D019 Fe3Sn; PBEsol; electronic density of states near the Fermi level (within about 0.4 eV) 0.763 states/eV per atom; DOS spin polarization near E_F -24.54 %; highest spin magnetic moment among all atomic sites 2.239 Bohr magnetons [experiment: ordered moment = 2.27 μB (single crystal, for Fe, 2 K, SQUID saturation magnetisation per Fe)]
FeRh2Pt9 in P4/mmm, Ru substituting for Fe, 1 in 4; MACE-MPA-0 (machine-learned potential); substitution energy 1.06 eV
Cu2Ni4Pt in No. 2; PET-OMat-S (machine-learned potential); bulk modulus B_0 188 GPa
PdAl3 in P21/m, Si substituting for Al (3-fold site), 1 in 36; HSE06; electronic density of states near the Fermi level (within about 0.4 eV) 0.218 states/eV per atom
AsPdS in No. 198; r2SCAN; average volume per atom 17.9 Å^3/atom [experiment: volume = 17.56 Å³/atom (diffraction)]
Ge2IrLaMg, (100)-oriented film, around 12 angstroms thick, outermost lanthanum swapped out for scandium; HSE06; work function φ 3.87 eV
FTl in No. 59, (010) surface, 17.8 Å thick; MS1; E_vac − E_CBM 2.27 eV
Hf2S2SeTe, isolated sheet; PET-MAD-S 1.6 (machine-learned potential); E_mix (reference: HfSTe and HfSSe sheets of the same type) -0.178 meV per atom
Ca3SrZn in No. 8, neutral Ca vacancy (site 3 of 6), 30-atom supercell, referenced to the pure elements; HSE06 (remark: doubtful: it includes the strain energy of another functional's geometry); energy of formation 0.99 eV
Rh8Ni6SnGe in Cmmm; PBEsol; average volume per atom 12.8 Å^3/atom
Cu2ZnSnS4 in I-4, Be substituting for Sn, 1 in 4; r2SCAN (remark: doubtful: the moment doesn't fit the electron count, so bands are partly filled on this k-mesh); net magnetic moment of the simulation cell (spin only) 1.038 Bohr magnetons; highest spin magnetic moment among all atomic sites 0.128 Bohr magnetons
HfZrRuCo in F-43m; PBEsol; enthalpy of formation -0.50 eV/atom
Al3Ca2MgPt4 in No. 115, Li incorporated on the Mg sublattice, substituted fraction x = 1/4; PBEsol; substitution energy 0.24 eV
K2S3Ti in No. 15, neutral S vacancy (3-fold site), 24-atom supercell, referenced to the pure elements; HSE06 (remark: doubtful: it includes the strain energy of another functional's geometry); energy of formation 3.41 eV
Ag3AuIn8 in No. 72; PBEsol; enthalpy of formation -0.09 eV/atom
6H-BaO3Ru in No. 194, Ca incorporated on the Ba sublattice (site 2 of 2), substituted fraction x = 1/6; r2SCAN; substitution energy 0.81 eV
L12 Au3Pt; MACE-MPA-0 (machine-learned potential); average volume per atom 17.4 Å^3/atom
Cu4Ni4Pd in No. 139, (001) surface, 7.1 Å thick; optPBE-vdW (remark: doubtful); DOS spin polarization near E_F -57.37 %
In3Mg3PdRh2 in No. 189, Cu incorporated on the Rh sublattice, substituted fraction x = 1/6; r2SCAN; electronic density of states near the Fermi level (within about 0.4 eV) 0.410 states/eV per atom
Te6Zr5 in No. 164; PET-MAD-S 1.6 (machine-learned potential); enthalpy of formation -1.07 eV/atom
Ga2HfZr2 in No. 127; r2SCAN; a 7.271 Å; c 3.720 Å; density 8.452 g/cm3; average nearest-neighbor distance ⟨d_NN⟩ 2.705 Å; mean Hf–neighbor distance (4 nearest neighbors) 2.878 Å
IrNi2V3 in No. 12; SevenNet-0 (machine-learned potential); average volume per atom 12.5 Å^3/atom
BI12Zr6 in No. 148, neutral B self-interstitial, 38-atom supercell, referenced to the pure elements; r2SCAN; energy of formation 1.10 eV
I3NbTe in No. 13, isolated sheet, thickness of 2 layers; r²SCAN+D3(BJ); cleavage energy E_cl 0.27 J m⁻²
AgCu2 in Fd-3m, neutral Ag vacancy, 24-atom cell, Ag-rich; PET-OMat-S (machine-learned potential); energy of formation 1.23 eV
hexagonal GaO3Y in No. 185, Nb incorporated on the Ga sublattice, substituted fraction x = 1/6; r²SCAN+rVV10 (remark: doubtful: it includes the strain energy of another functional's geometry); substitution energy 0.06 eV
Se8Sn3Zr in No. 10, Al incorporated on the Sn sublattice (site 1 of 2), substituted fraction x = 1/9; r²SCAN+D3(BJ); electronic density of states near the Fermi level (within about 0.4 eV) 0.388 states/eV per atom
Ag3Br2Cl2 in No. 2; vdW-DF2; lowest optical-branch frequency at the BZ center (negative for an imaginary mode) 27.25 1/cm
As4La5S in No. 139, (110) surface, 12.1 Å thick; r2SCAN; electronic density of states near the Fermi level (within about 0.2 eV) 0.241 states/eV per atom
CaRhZn in No. 62, (010) surface, 13.1 Å thick; HSE06; work function φ 3.39 eV
Br6GeScTl in No. 149, (11-20) surface, 14.0 Å thick; PBEsol; surface energy per unit area 0.16 J m⁻²
AlB2-type TiB2 in P6/mmm, Pt substituting for Ti, 1 in 8; r2SCAN; substitution energy 5.59 eV